cubic Mg3ZnO4 [Pm-3m, cubic], uniaxial [111] strain of -1.5%
functional: GW (G₀W₀@r²SCAN)
calculated bandgap: 4.97 eV

trigonal Ba3HfTi2O9 [P-3m1, trigonal]
functional: mBEEF
hole effective mass m_h* harmonically averaged over directions: 1.301 m0

LiNbO3-type zinc metagermanate [R3c, rhombohedral]
functional: PBEsol
formation energy from the elements: -1.59 eV atom⁻¹

monoclinic Ba2BiNbO6 [C2/m, monoclinic]
functional: LDA
remark: doubtful
hole effective mass m_h* harmonically averaged over directions: 0.399 m0

tetragonal BaCa4Mg [P4/mmm, tetragonal]
functional: PBEsol
N(E) within ~0.2 eV of E_F: 1.315 states/eV per atom
free-carrier plasma energy averaged over all directions: 2.859 eV
in-plane Drude plasma frequency: 2.947 eV
Drude plasma frequency for light polarized along c: 2.672 eV
direction-averaged resistivity scaling figure of merit (ρ_0λ): 21.25 10⁻¹⁶ Ω m²
(ρλ)_ab: 21.44 10⁻¹⁶ Ω m²

cubic Ti2MoPd [Fm-3m, cubic]
functional: r2SCAN
bulk elastic modulus: 185 GPa

orthorhombic lanthanum sulfide chloride [Pnma, orthorhombic]
functional: optB88-vdW
formation energy from the elements: -2.75 eV atom⁻¹

Heusler InLaAg2
functional: PBEsol
mean atomic volume: 22.4 A^3/atom
experimental value: volume = 22.90 Å³/atom (diffraction)

NaBaSF [P4/nmm], +1.2% uniaxial strain along [001]
functional: PBEsol
static k value: 12.0

tetragonal Pd2Cu2InSn [I4mm, tetragonal], -0.8% (110) biaxial strain
functional: r2SCAN
remark: without LO-TO splitting
highest phonon wavenumber at q = 0 (without LO–TO splitting): 206 cm-1

tetragonal ruthenium monosilicide [P4/nmm, tetragonal], constrained to the PtSi lattice
functional: PBEsol
N(E) within ~0.2 eV of E_F: 0.967 states/eV per atom
mean Fermi velocity ⟨v_F⟩: 2.506 10⁵ m/s
spin polarization around the Fermi energy: -3.09 %
largest atomic spin magnetic moment: 0.239 Bohr magnetons

tetragonal BaInGa3 [I-4m2, tetragonal]
functional: r²SCAN+rVV10
calculated bandgap: 0.00 eV

KH2SI [Pmma]
functional: mBEEF
average electron effective mass: 0.47 m0

orthorhombic GeSiO4 [Cmmm, orthorhombic], +1.6% (010) biaxial strain
functional: r2SCAN
longest Si bond length in the first coordination shell: 1.826 Å
lattice strain perpendicular to the (010) planes: -0.421 %

tetragonal AgCu7 [P4/mmm, tetragonal]
functional: EAM (force field)
bulk elastic modulus: 114 GPa

ScTi2InC [P4/mmm]
functional: PBEsol
C33: 286.8 GPa
C44: 86.53 GPa
free-carrier plasma energy averaged over all directions: 3.182 eV
in-plane Drude plasma frequency: 3.078 eV
Drude plasma frequency for light polarized along c: 3.380 eV
direction-averaged resistivity scaling figure of merit (ρ_0λ): 15.28 10⁻¹⁶ Ω m²

SnGe7Si4 [P1], -1.6% biaxial strain in the (001) plane
functional: r2SCAN
remark: without LO-TO splitting
highest phonon wavenumber at q = 0 (without LO–TO splitting): 481 cm-1

monoclinic BeCdSe2 [Cm, monoclinic], -2.25% (010) biaxial strain
functional: PET-OMat-S (machine-learned potential)
energy relative to the unstrained structure: 8.236 meV per atom
mean in-plane stress (negative in compression): -2.593 GPa

monoclinic Mg2Ge2As3P [C2, monoclinic]
functional: r2SCAN
average electron effective mass: 0.13 m0

hexagonal TaNi5 [P-62m, hexagonal]
functional: r2SCAN
mean atomic volume: 11.5 A^3/atom

monoclinic ZrHf2S2Se4 [C2, monoclinic]
functional: PBEsol
remark: doubtful: it includes the strain energy of another functional's geometry
formation energy from the elements: -1.46 eV atom⁻¹

tetragonal Al5As3Sb2 [I-4m2, tetragonal]
functional: PBEsol
formation energy from the elements: -0.28 eV atom⁻¹

tetragonal MgSc2Cd [P4/mmm, tetragonal]
functional: PBEsol
calculated bandgap: 0.00 eV

SrInGaSnO6 [R3]
functional: GW (G₀W₀@r²SCAN)
calculated minimum direct band gap: 3.693 eV